DFT results

With DFT-r2SCAN, we obtain for rhombohedral MgHg₃S₂Te₂ [R3m, rhombohedral] a volume of 29.7 Å³ per atom. With DFT (LDA), we obtain for cubic VMo [Pm-3m, cubic] a volume of 13.7 Å³ per atom. Calculations on monoclinic MgSbS₂I [C2/m, monoclinic] with PET-OMat-S (machine-learned potential) yield a volume of 26.1 Å³ per atom. Calculations on rhombohedral ordered Mg₀.₅Hg₀.₅O [R-3m, rhombohedral] (at 8 GPa) with AM05 yield a volume of 12.5 Å³ per atom. Calculations on Be4SeTe3 [P-4m2] (at 4 GPa) with GFN1-xTB (tight binding) yield a volume of 19.5 Å³ per atom. Calculations on CaGe2O5 [P-1] (-2% biaxial strain in the (100) plane) with PET-OMat-S (machine-learned potential) yield a volume of 11.5 Å³ per atom. In the lab, unstrained CaGe2O5 (P-1) shows a volume of 11.35 Å³/atom (diffraction). Calculations on L11 PdAg [R-3m, rhombohedral] with r2SCAN+D3(BJ)-ATM yield a volume of 15.8 Å³ per atom. With DFT-r2SCAN, we obtain for tetragonal HfTaTi₂N₄ [I4/mmm, tetragonal] a volume of 10.4 Å³ per atom. With DFT (LDA), we obtain for monoclinic Cu₂SbAsS₈ [C2, monoclinic] a volume of 21.7 Å³ per atom. Calculations on tetragonal KBaSb [P4/nmm, tetragonal] with AM05 yield a volume of 47.9 Å³ per atom. Calculations on AuGeBi [P3m1] with DFT (LDA) yield a volume of 22.7 Å³ per atom. With r2SCAN+SOC, we obtain for cubic Pt₄TiGa₃Ge₄ [P-43m, cubic] a volume of 17.6 Å³ per atom. Calculations on orthorhombic Sc₂HfO₂ [Immm, orthorhombic] with DFT-HSE06 yield a volume of 13.5 Å³ per atom. Calculations on cubic WMnCrAl [F-43m, cubic] with SCAN yield a volume of 12.9 Å³ per atom. With DFT (LDA), we obtain for In4BiSb3 [I4mm] (remark: doubtful: it relaxed to a cell whose proportions differ from the given one's by over 8%) a volume of 27.8 Å³ per atom. With DFT-r2SCAN, we obtain for rhombohedral KScTe₂ [R3m, rhombohedral] a volume of 32.8 Å³ per atom.